Simulation summary

At the PBEsol level, SnGeSb2Te5 in Cm (+1% biaxial strain in the (010) plane) shows a V/N of 32 Å³ per atom.
According to LDA (VWN), RbKSn2O3 in R-3m (under biaxial strain of -1% in the (0001) plane) has a calculated bandgap energy of 0.9 eV.
At the PBEsol level, Sc4Ga3N7 in C2/m shows a me* of 0.43 mₑ.
At the PBEsol level, Sr2CaO3 in P-3m1 shows a calculated bandgap energy of 3.3 eV.
At the LDA level, bismuth selenide (Bi2Se3) in Pnma (pressurized to 6 GPa) shows a V/N of 24 Å³ per atom. In the lab, Bi2Se3 (Pnma) at ambient pressure shows a volume of 28.11 Å³/atom (diffraction).
According to PBE, yttrium tantalate (YTaO4) in P-4m2 (pressurized to 1.5 GPa) has a calculated direct band gap of 2.863 eV. As measured, YTaO4 (C2/c) at ambient pressure has a band gap of 5.0 eV (transmittance).
At the PET-OMat-S (machine-learned potential) level, ordered Hf0.5Ti0.5Si2 in Amm2 (uniaxial ε_[100] = +2.4%, ε⊥ = 0) shows a total energy per atom referenced to zero strain of 6.891 meV atom⁻¹ and a uniaxial stress σ (positive in tension) of 5.801 GPa.
At the r²SCAN+D3(BJ) level, InGaSe2 in R3m (at 4 GPa) shows a calculated bandgap energy of 1.0 eV.
At the PBEsol level, RuCo2Cu in Imm2 shows a distance from cobalt to the furthest atom in its first coordination sphere of 2.548 Å.
At the HSE06@PBE level, CdTeMoO6 in P-42_1m shows a calculated bandgap energy of 4.7 eV. Experimentally, CdTeMoO6 (P-421m) has a band gap of 3.59 eV (tetragonal).
According to PBE, AgZn3 in P-6m2 (under biaxial strain of +3.6% in the (0001) plane) (remark: doubtful) has a density of states within about 0.2 eV of the Fermi energy of 0.259 states/eV per atom, a mean magnitude of the group velocity on the Fermi surface of 10.48 10⁵ m/s, a total energy per atom referenced to zero strain of 13.20 meV atom⁻¹ and an average of the two in-plane principal stresses (tension taken as positive) of 3.655 GPa.
According to LDA, B3PAsSb in P3m1 has a mh* (harmonic average over directions) of 0.259 mₑ, a shear modulus (VRH average) of 122.2 GPa, a VRH-averaged elastic modulus E of 282.1 GPa, a single-crystal elastic constant C11 of 308.0 GPa and a single-crystal elastic constant C12 of 54.95 GPa.
According to PW91, CoAgZn2 in P4/mmm (ε_biax = +1% in the (001) plane, all other strains zero) (remark: doubtful) has a density of states within about 0.2 eV of the Fermi energy of 0.515 states/eV per atom.
According to PET-OMAD-S (machine-learned potential), cubic lanthanum aluminate (+1.5% axial strain in the [110] direction) has a total energy per atom referenced to zero strain of 2.663 meV atom⁻¹ and a uniaxial stress σ (positive in tension) of 5.110 GPa.
At the PBEsol level, W3VS7Se in P3m1 shows a density of states within about 0.4 eV of the Fermi energy of 0.207 states/eV per atom, a degree of spin polarisation around EF of -10.70 % and a largest single-site spin moment (m_max) of 0.330 Bohr magnetons.
At the PBEsol+D3(BJ) level, HgBe3S2Se2 in Pmm2 (-1% biaxial strain in the (010) plane) shows a me* of 0.23 mₑ.
At the vdW-DF-cx level, InGaAl2O6 in Cm shows a calculated direct band gap of 2.949 eV.
According to SCAN, Al2ScInN4 in P2/m has a calculated bandgap energy of 2.3 eV.
According to PBEsol, BaB2ZrO6 in R-3 (ε_biax = +2% in the (0001) plane, all other strains zero) (remark: doubtful) has a mh* (harmonic average over directions) of 2.393 mₑ.
According to PBE+U, Li4Co3Sn5O16 in Cm has a unit-cell parameter a of 10.64 Å, a lattice constant b of 6.156 Å, a cell length c of 9.851 Å and a ∠(a, c) of the conventional cell of 90.40 degrees.
According to PBE, ReMoO5 in Cc (under biaxial strain of -2% in the (100) plane) has a distance from rhenium to the furthest atom in its first coordination sphere of 2.082 Å and an out-of-plane strain ε⊥ for the (100) orientation of 1.074 %.
According to PBE0, ordered MoSe1.5Te0.5 in P3m1 (under biaxial strain of -2% in the (0001) plane) has a calculated bandgap energy of 1.8 eV. Experimentally, MoSe1.5Te0.5 (alloy, P63/mmc) has an optical gap of 1.42 eV (1 layer, photoluminescence peak).
According to LDA, molybdenum trioxide (MoO3) in Pna2_1 (applied [001]–[010] shear of +2.25%) has a mean nearest-neighbor separation of 1.770 Å, a minimum distance from Mo to its nearest neighbors of 1.742 Å and a distance from molybdenum to the furthest atom in its first coordination sphere of 2.142 Å.
According to PBEsol, BeCd3Zn3Se7 in R3m has a ΔHf of -0.6 eV atom⁻¹.
According to LDA, YGaN2 in I41/amd (on the lattice of YAlN2) has a calculated direct band gap of 1.608 eV.
At the PBEsol level, Cs4MgAs2Cl12 in R-3m (under biaxial strain of +0.5% in the (10-10) plane) shows a cell length c of 35.70 Å, a crystallographic density Dx of 3.413 g/cm³, a mean nearest-neighbor separation of 2.650 Å, a minimum distance from As to its nearest neighbors of 2.323 Å, a distance from arsenic to the furthest atom in its first coordination sphere of 2.324 Å and an out-of-plane strain ε⊥ for the (10-10) orientation of -0.302 %.
At the PBE level, Co2Pd in P-3m1 (under biaxial strain of -3% in the (0001) plane) shows a magnetic moment of 1.2 Bohr magnetons per atom.
At the PBE level, Sc2ZnSnO6 in P-6m2 shows a me* of 0.37 mₑ.
According to PBE, FeCo2Pt in Cm (-1.5% axial strain in the [001] direction) has a density of states within about 0.4 eV of the Fermi energy of 1.099 states/eV per atom, a degree of spin polarisation around EF of -56.05 %, a largest single-site spin moment (m_max) of 2.799 Bohr magnetons, a total energy per atom referenced to zero strain of 2.802 meV atom⁻¹ and a uniaxial stress σ (positive in tension) of -4.575 GPa.
At the WC level, V6CoCu in P-6m2 shows a magnetic moment of 0.1 Bohr magnetons per atom.
According to r2SCAN, YCd2InO5 in P6_3/mmc has a mh* (harmonic average over directions) of 1.755 mₑ.
At the BLYP level, ordered Rb0.5Li0.5Au in P4/mmm (pressurized to 8 GPa) (remark: doubtful) shows a mean magnitude of the group velocity on the Fermi surface of 6.106 10⁵ m/s.